First-principles data

When tetragonal AuCu₂SbS₄ (space group I4̄2m) (under uniaxial strain of +2% in the [001] direction, other dimensions fixed) is calculated with HSE06 (remark: doubtful), the computed VBM–CBM gap is 0.52 eV.
We ran rVV10 on trigonal ZrV₂S₄Se₂ (space group P3̄m1) and found that its V/N is 20.8 Å³ per atom.
When trigonal Mg₂SiO₄ (space group P3̄m1) ((0001) plane strained biaxially by +0.5%) is calculated with GGA-PBEsol, the V/N is 10.5 Å³ per atom. In the lab, unstrained Mg2SiO4 (Pnma) shows a volume of 10.37 Å³/atom (295 K, diffraction).
We ran WC on tetragonal AgAlSe₂ (space group P4̄m2) and found that its computed VBM–CBM gap is 0.61 eV. As measured, AgAlSe2 (I-42d) has a band gap of 2.55 eV.
We ran GGA-PBEsol on TlAlNAs (space group R3m) and found that its wavenumber of the lowest-lying optical phonon at the Brillouin zone centre (negative if imaginary) is 21.03 cm-1.
When orthorhombic CdHgTe₂ (space group Pmn2₁) is calculated with HSE06, the V/N is 37.2 Å³ per atom.
When rhombohedral Ba₂SrW₂O₉ (space group R3̄m) is calculated with r²SCAN, the highest Γ-point phonon frequency of the simulation cell is 884.7 cm-1.
When SrNi2Ge (space group P63/mmc) is calculated with r²SCAN, the ΔEf is -0.41 eV per atom.
When PtGe2 (space group Fm-3m) is calculated with SCAN, the electronic density of states near the Fermi level (within about 0.2 eV) is 0.360 states/eV per atom and the avg. Fermi velocity vF is 7.782 10⁵ m/s.
We ran LC-ωPBE on Ga4PAs2Sb (space group I-4) (-3% uniaxial strain along [110], other dimensions held) and found that its computed VBM–CBM gap is 5.42 eV.
When tetragonal BaRh₂GaAs (space group I4mm) ((100) plane strained biaxially by +1%) is calculated with r²SCAN, the c-axis lattice parameter is 12.22 Å, the ρ_calc is 7.489 g/cm3, the mean nearest-neighbour (NN) spacing is 2.631 Å, the shortest Rh nearest-neighbour distance is 2.416 Å, the longest Rh–neighbour distance in the first coordination sphere is 2.466 Å and the strain component in the direction normal to (100) is -0.720 %.
When monoclinic CuAlTe₂ (space group Pm) is calculated with r2SCAN+D3(BJ), the reciprocal of the direction-averaged inverse hole effective mass is 0.353 m₀.
When tetragonal LaIrSb (space group I4₁md) is calculated with GGA-PBEsol, the V/N is 24.5 Å³ per atom.
We ran GGA-PBEsol on orthorhombic VAu (space group Pmma) and found that its polycrystalline Poisson's ratio ν (Hill average) is 0.359, its isotropic aggregate VP is 4.544 km s⁻¹, its transverse wave speed cT in a polycrystalline solid is 2.134 km s⁻¹ and its Debye temperature from elastic constants is 291.2 K.
When tetragonal Au₂SnCuIn₂ (space group P4̄m2) is calculated with SevenNet-l3i5 (machine-learned potential) (remark: without LO-TO splitting), the top zone-centre optical mode is 131 cm-1.
When triclinic HgTlAlSeTe₃ (space group P1) is calculated with GGA-PBEsol (remark: without LO-TO splitting), the top zone-centre optical mode is 337 cm-1.
When delafossite CuInO₂ (space group R3̄m) (+0.75% [112̄0] uniaxial strain) is calculated with HSE06, the computed VBM–CBM gap is 1.69 eV.
We ran r²SCAN on tetragonal Rb₂TaSI₅ (space group I4mm) (remark: doubtful) and found that its reciprocal of the direction-averaged inverse hole effective mass is 0.849 m₀.
We ran SevenNet-0 (machine-learned potential) on PbScO2F (space group P21/m) (remark: without LO-TO splitting) and found that its top zone-centre optical mode is 522 cm-1.
We ran HSE12s on tetragonal TiRhPtIn (space group I4̄m2) (in the unit cell of ScRhPtIn) and found that its computed VBM–CBM gap is 0.00 eV.
When rhombohedral Al₅N₃As₂ (space group R3m) is calculated with LDA, the electronic density of states near the Fermi level (within about 0.2 eV) is 0.263 states/eV per atom.
When orthorhombic Mg₂Cu₂Al (space group Immm) is calculated with r2SCAN+SOC, the V/N is 16.2 Å³ per atom.
We ran r²SCAN on rhombohedral In₅Al₂As₅P₂ (space group R3m) and found that its reciprocal of the direction-averaged inverse hole effective mass is 0.148 m₀.
When monoclinic Na₂ScBiS₄ (space group P2/m) is calculated with LDA, the V/N is 20.9 Å³ per atom.